According to PBE0, ZrGeTe$_4$ in Cmc2$_1$, no. 36 has a cell length a of 4.008 Å, a unit-cell edge length b of 17.103 Å and a lattice constant c of 11.056 Å. When it is measured, a = 3.979, b = 15.93, c = 10.996 Å (150 K, diffraction, on the paper's own axes).
At the HSE06 level, MgO in Fm-3m, no. 225 shows a Debye temperature of 947 K. Experiment gives it a Debye temperature of 936 K (298 K, from elastic constants).
At the RPBE level, CsBa2SnS4Cl in P21/c shows a cell length a of 10.200 Å, a unit-cell edge length b of 9.242 Å, a lattice constant c of 13.144 Å and a β angle of 91.50 °.
At the HSE06 level, SnCdP$_2$ chalcopyrite shows a formation energy per atom of -0.17 eV atom⁻¹. Experimentally, it has a formation enthalpy of -89.8 kJ/mol.
According to PBE, calcite-type FeBO3 in R-3c has a calculated direct gap E$_g$^dir of 0.81 eV.
According to r2SCAN0, CrOCl in Pmmn, no. 59 has a calculated direct gap E$_g$^dir of 5.06 eV. As measured, it has a band gap of 3.2 eV.
At the PBEsol-1/2 level, NaSb in P2$_1$/c, no. 14 (structure relaxed with r2SCAN+rVV10) shows a calculated energy gap of 0.62 eV. Measurements on NaSb (P21/c) find a band gap of 0.82 eV.
At the optB86b-vdW level, cubic CdSe in F-43m, no. 216 shows a cell length a of 6.136 Å. Experimentally, it has a = 6.04 Å (zincblende, 298 K).
According to MS2, spinel Co$_3$O$_4$ has a V/N of 9.4 Å³ per atom. In experiments on Co3O4 (Fd-3m), the volume is 9.43 Å³/atom (296 K, diffraction).
According to CAM-B3LYP, TlTaS3 in Pnma (on the r2SCAN structure) has a calculated direct gap E$_g$^dir of 3.67 eV. Measurements on it find a band gap of 0.78 eV (chain structure of edge-sharing double octahedra, powder, optical measurement).
At the PBEsol level, YbP in Fm-3m, no. 225 shows a V/N of 21.0 Å³ per atom. In the lab, it shows a volume of 21.39 Å³/atom (diffraction).
At the RPA level, CeS in Fm-3m, no. 225 (at the r2SCAN geometry) shows a formation energy per atom of -1.97 eV atom⁻¹. In experiments on CeS (Fm-3m), the formation enthalpy is -459.4 kJ/mol, or -2.381 eV/atom (298 K).